MoS2 (molybdenum(IV) sulfide), 2D sheet, -1.2% biaxial strain in its plane by DFT (r2SCAN) (remark: without LO-TO splitting) => highest-frequency Γ mode without LO–TO splitting 475 cm-1
Sc2BiSbSe4Te2, 2D sheet, -1% biaxial strain in its plane by DFT (PBEsol) (remark: doubtful) => electron band mass 0.86 m_0
ringwoodite (dimagnesium silicate) by AM05 => calculated energy gap 4.76 eV; vs experiment: Mg2SiO4 (forsterite, Pnma): band gap 8.7 eV (300 K, normal-incidence specular reflectance)
TiWO5 [Amm2] by CHGNet 0.3.0 (machine-learned potential) (remark: without LO-TO splitting) => highest-frequency Γ mode without LO–TO splitting 778 cm-1
ScInAlN3 [Imm2], -1.5% uniaxial strain along [001], other dimensions held by DFT (r2SCAN) => calculated energy gap 2.53 eV
orthorhombic Ag3Sn, +1.5% biaxial strain in the (001) plane by PET-OMAD-S (machine-learned potential) => strain energy Es 2.003 meV/atom, average in-plane normal stress (+ tensile, − compressive) 1.214 GPa
MnS2 (manganese disulphide) [Pnma], +0.8% biaxial strain in the (001) plane by DFT (PBEsol) => unit-cell parameter a 11.54 Å, b-axis lattice constant 3.288 Å, lattice constant c 4.983 Å, mass density 4.183 g/cm³, average nearest-neighbour interatomic distance 2.254 Å, shortest S–neighbor distance in the first coordination shell 2.229 Å; vs experiment: unstrained MnS2 (hauerite, Pa-3): density 3.5 g/cm³
MgZnSiO4 [I212121] by DFT (PBEsol) => electron band mass 0.37 m_0
RuPb2SbO6 [P4/mmm], at 4 GPa by optB88-vdW => calculated energy gap 0.00 eV
Ge2GaSb3Se8 [C222] by DFT (PBE) => density of states N(E) averaged over approximately EF ± 0.4 eV 0.336 states/eV per atom
GaAl3P2As2 [Pmm2] by HSE06@PBE => calculated minimum direct band gap 2.150 eV
hexagonal tungstic oxide [P6/mmm], +0.5% uniaxial strain along [11-20] by HSE06@PBE => calculated energy gap 2.17 eV; vs experiment: WO3 (P6/mmm): band gap 2.81 eV (nanostructure, UV-vis diffuse reflectance)